Computed values

Al2GaN3 (P3m1) was studied in AM05 (remark: doubtful: it includes the strain energy of another functional's geometry), where its enthalpy of formation equals -1.21 eV per atom.
Within MACE-MPA-0 (machine-learned potential), Ni2InBi (Immm) is found to have an enthalpy of formation of 0.14 eV per atom.
BaSr2Mn2O7 (barium strontium manganese oxide) (No. 139) was studied in PBE+U, where its enthalpy of formation equals -2.57 eV per atom.
Nb6AlSb (Pm-3) was studied in optB88-vdW (remark: doubtful: it includes the strain energy of another functional's geometry), where its enthalpy of formation equals -0.13 eV per atom.
Within r²SCAN+rVV10, SnSi3Ge4 (No. 215) is found to have an enthalpy of formation of 0.06 eV per atom.
Within DFT-PBEsol, CdZnGe2O6 (No. 146) is found to have an enthalpy of formation of -1.58 eV per atom.
GaAlAsSb (No. 25) was studied in DFT-PBEsol, where its enthalpy of formation equals -0.21 eV per atom.
Pd3AuBiSn intermetallic (No. 156) was studied in MACE-MPA-0 (machine-learned potential), where its enthalpy of formation equals -0.30 eV per atom.
SnMoSe2S2 (No. 156) was studied in DFT-PBE (remark: doubtful: it includes the strain energy of another functional's geometry), where its enthalpy of formation equals -0.31 eV per atom.
Within DFT-PBE, SbNi2AlO6 (No. 146) is found to have an enthalpy of formation of -1.50 eV per atom.
Within PBEsol+D3, B4N3P (P-6m2) (remark: doubtful: it includes the strain energy of another functional's geometry) is found to have an enthalpy of formation of -0.38 eV per atom.
InSc4N5 (R-3m) was studied in revTPSS (remark: doubtful: it includes the strain energy of another functional's geometry), where its enthalpy of formation equals -1.54 eV per atom.
Within PET-OMat-S (machine-learned potential), Hg2STe (Cm) is found to have an enthalpy of formation of -0.12 eV per atom.
Within DFT-PBEsol, SrTi3O6 (strontium titanium oxide) (No. 123) is found to have an enthalpy of formation of -2.77 eV per atom.
Within rVV10, HfTa2Nb2Ge5 (R3m) (remark: doubtful: it includes the strain energy of another functional's geometry) is found to have an enthalpy of formation of -0.03 eV per atom.
Within DFT-PBEsol, YAl3N4 (Cm) is found to have an enthalpy of formation of -1.36 eV per atom.
Within DFT-PBEsol, CaMnSn intermetallic (No. 129) (remark: not the ground state) is found to have an enthalpy of formation of -0.23 eV per atom.
Sn3C2Ge (C2221) was studied in DFT-PBE, where its enthalpy of formation equals 0.68 eV per atom.
WSnS3Se (No. 156) was studied in DFT-PBE (remark: doubtful: it includes the strain energy of another functional's geometry), where its enthalpy of formation equals -0.28 eV per atom.
When Fe3Al (Fm-3m) is measured, the formation enthalpy is -78 kJ/mol (assessed experimental data). D03-ordered Fe3Al was studied in DFT-PBE (remark: doubtful: it includes the strain energy of another functional's geometry), where its enthalpy of formation equals -0.17 eV per atom.
Eu2Sc2Pt7Si2 (europium scandium platinum silicide) (No. 55) was studied in PBE+U, where its enthalpy of formation equals -0.97 eV per atom.
Pb2CrGaO5 (lead chromium gallium oxide) (No. 46) was studied in PBE+U, where its enthalpy of formation equals -1.85 eV per atom.
Mo3Ru3Al5 (Cm) was studied in DFT-PBEsol, where its enthalpy of formation equals -0.19 eV per atom.
In2SeS (No. 156) (P3m1 order with 17% unlike pairs) was studied in PBE+D3 (remark: doubtful: it includes the strain energy of another functional's geometry), where its enthalpy of formation equals -0.61 eV per atom.